[PBEsol] Pd₃Ag₃Sn₂ in R-3m, No. 166 (remark: doubtful: it includes the strain energy of another functional's geometry): formation energy from the elements = -0.25 eV per atom
[GW (G₀W₀@PBE)] RuFe3Si4 in R3, -0.5% biaxial strain in the (0001) plane (remark: doubtful: the gap is so narrow that the bands may be crossed or inverted): theoretical bandgap energy = 0.13 eV
[PBE] RuCoNiSi6 in P3m1: formation energy from the elements = -0.38 eV per atom
[PBEsol] Co₂TlSe₂ in I4/mmm, No. 139: net magnetization = 0.33 Bohr magnetons per atom
[PBEsol] LiCu in R-3m, No. 166, cell parameters taken from LiZn: mean density of states in a window of roughly ±0.2 eV centred on EF = 0.357 states/eV per atom
[HSE06@PBE] SnGe₂SiO₈ in Pmmm, No. 47, +2% strain applied along the [010] axis: theoretical Eg (direct) = 2.848 eV
[SevenNet-l3i5 (machine-learned potential)] NiAs-type chromium antimonide in P6₃/mmc, No. 194, P = 5 GPa: mean atomic volume = 19.4 Å3/atom; vs experiment: CrSb (P63/mmc) at ambient pressure: volume = 19.88 Å³/atom (diffraction)
[PBE] TaWSe₄ in P-6m2, No. 187, +1% equibiaxial strain in (0001): mean density of states in a window of roughly ±0.2 eV centred on EF = 0.431 states/eV per atom
[PBEsol] Ac₂ZnHg in Fm-3m, No. 225: formation energy from the elements = -0.38 eV per atom
[PBE] ScNi5 in P6/mmm: length of lattice vector a = 4.746 angstrom, cell length c = 3.964 angstrom, mass per unit volume = 7.268 g cm⁻³, mean NN distance = 2.446 angstrom, shortest center-to-vertex distance in the Sc coordination polyhedron = 2.740 angstrom, longest center-to-vertex distance in the Sc coordination polyhedron = 3.092 angstrom; vs experiment: a = 4.69, c = 3.887 Å (diffraction)
[PBE] CuPt-ordered In₂PAs (remark: doubtful: the gap is so narrow that the bands may be crossed or inverted): theoretical Eg (direct) = 0.119 eV
[SevenNet-0 (machine-learned potential)] NbNi in P-6m2: mean atomic volume = 14.7 Å3/atom